Computed values

L10 NiFe, at 6 GPa by MACE-MPA-0 (machine-learned potential) => V/N 11.0 Å3/atom [measured: NiFe (P4/mmm) at ambient pressure: volume 11.49 Å³/atom (diffraction)]
ordered Ba0.5Sr0.5Hf0.5Ti0.5O3 (space group Pmm2, orthorhombic) by LDA => heat of formation -3.68 eV atom⁻¹
α-pentatantalum trisilicide (space group I4/mcm, tetragonal), biaxial ε∥ = +2.4%, (001) plane by PET-OMAD-S (machine-learned potential) => V/N 16.1 Å3/atom [measured: unstrained Ta5Si3 (I4/mcm): volume 15.76 Å³/atom (diffraction)]
La2YLuO6 (space group P21/c), +2% biaxial strain in the (001) plane by MACE-MPA-0 (machine-learned potential) => V/N 15.4 Å3/atom